Calculated properties

Crystal, Space group, System, Theory, Remark, Result, measured
zincblende CuCl, #216, -, DFT (LDA), -, longitudinal speed of sound in a polycrystal 4.267 km/s; transverse speed of sound in a polycrystal 1.399 km/s; elastic Debye temperature 180.7 K, "longitudinal speed of sound = 3.512 km/s (zincblende, Hill average from single-crystal stiffnesses, ultrasonic pulse), transverse speed of sound = 1.456 km/s (zincblende, Hill average from single-crystal stiffnesses, ultrasonic pulse), Debye temperature = 240 K (sphalerite, 300 K)"
HfZrGeSnO₈, #82, "neutral Hᵢ center, 24-atom host supercell, chemical potentials taken from the elemental phases", rev-vdW-DF2, doubtful: it includes the strain energy of another functional's geometry, formation energy 2.87 eV, -
MnP-type RhGe (001), -, 9.7 Å thick layer, DFT (PBE), -, work function 4.45 eV, -
Sn₃S₄Se₂, #12, "2D sheet, thickness of 2 layers", r²SCAN+D3(BJ), -, electron affinity 5.22 eV, -
NiAs-type NiTe, P63/mmc, "neutral B interstitial, under +0.5% of biaxial strain in the (0001) plane, 32-atom cell", DFT (PBE), -, density of states within about 0.4 eV of the Fermi level 0.619 states/eV per atom, -
WMoSi4, -, "(100) film, about 8 Å thick ({001} on the underlying tetragonal axes)", DFT (r2SCAN), -, density of states within about 0.2 eV of the Fermi level 0.412 states/eV per atom, -
NaAgClBr, R3m, "(11-20) surface, 4.1 Å film", DFT (PBE), -, surface energy 0.11 J/m2, -
InGaO3, R32, -, SevenNet-l3i5 (machine-learned potential), -, volume 11.6 Å³/atom, InGaO3 (P63/mmc): volume = 11.42 Å³/atom (diffraction)
IrPtO₄, #65, -, MACE-MPA-0 (machine-learned potential), -, lowest optical phonon at the zone centre (negative if imaginary) 64.74 cm⁻¹, -
B2 NiAl, Pm-3m, "(110) surface, 6.1 Å film", PET-OMat-S (machine-learned potential), -, surface energy 1.54 J/m2, -
HfTi3O8, C222, "F substituting for O (site 1 of 3), 1 in 24", PBE+U, doubtful, net spin moment of the cell 0.000 μB; largest spin moment on one atom 0.001 μB, -
wurtzite CdO (112̄0), -, 3.6 Å thick layer, HSEsol, -, ionization potential 6.63 eV, -
Pb₂SnSSe₂ (112̄0), #156, 6.5 Å thick layer, DFT (PBE), -, surface energy 0.37 J/m2, -
CoPtSi₄ (112̄0), #166, 3.9 Å thick layer, r²SCAN+rVV10, -, surface energy 1.71 J/m2, -
InB₃P₂Sb₂, #160, -, HSE03, -, calculated band gap 0.51 eV, -
K₂Ag₄Cl₄IBr, #6, -, AM05, -, electron effective mass 0.45 m_e, -